First-principles data

| Formula | Space group | Theory | Calculated band gap Eg [eV] | experiment |
|---|---|---|---|---|
| BeK2C4 | I-42d | r²SCAN | 4.00 | - |
| LuYCl6 | Amm2 | r2SCAN0 | 6.04 | - |
| monoclinic Ga2S3 | Cc | HSE | 2.95 | optical gap 3.44 eV (α, monoclinic) |
| sodium cuprate(III) (NaCuO2) | C2/m | r2SCAN+rVV10 | 0.84 | - |
| NaKB2S4 | P-1 | r2SCAN+rVV10 | 3.09 | - |
| NeTl2Ca3O4 | P-3m1 | HSE | 2.74 | - |
| lead sulphite (PbSO3) | R3m | HSE | 3.52 | - |
| Zn2CuPd | Fm-3m | r²SCAN | 0.00 | - |
| ZrCoI4Br2 | C2/m | r2SCAN+U | 1.80 | - |
| Mo2KCl7 | C2 | HSE | 3.22 | - |
| GaIrRuMn | F-43m | r²SCAN | 0.00 | - |
| CuPtPd2 | P4_2/mmc | r²SCAN | 0.00 | - |
| Ir3Y5 | P6_3/mcm | r²SCAN | 0.00 | - |
| ThLaPN4 | P2_1/m | an optimally tuned hybrid with spin-orbit coupling | 3.42 | - |
| HfCuNaSe3 | Cmcm | HSE | 1.04 | HfCuNaSe3 (P21/m): band gap 1.3 eV (powder, diffuse reflectance) |
| Ba3ZnON2 | P4/mmm | DD-r2SCANH with spin-orbit coupling | 1.56 | - |